BaSi2-type strontium digermanide by r2SCAN+rVV10 -> volume 26.6 A^3/atom [measured: SrGe2 (P-3m1): volume 25.11 Å³/atom (diffraction)]
ReAlGe in I4mm by r²SCAN -> mass per unit volume 11.10 g/cm3, energy relative to competing phases -11 meV per atom
monoclinic Mg2ZrO4 in C2/m by r²SCAN -> mass per unit volume 3.76 g/cm3, energy relative to competing phases 98 meV per atom, atomisation energy per atom 6.13 eV/atom
monoclinic Y4Mg3Rh2 in P2/m by r2SCAN+rVV10 -> calculated Eg 0.00 eV
stannite Cu2ZnSiTe4 in I-42m by r2SCANh -> calculated Eg 1.06 eV [measured: band gap 1.47 eV (stannite, 300 K, direct)]
tetragonal TbMn4Si2 (100) in P4_2/mnm by r²SCAN -> surface energy γ 1.82 J m⁻²
MgZr3Pd12 in P4/mmm by r²SCAN -> volume 15.8 A^3/atom
monoclinic ZrW4O12 in P2_1/c by r2SCAN+rVV10 -> volume 11.8 A^3/atom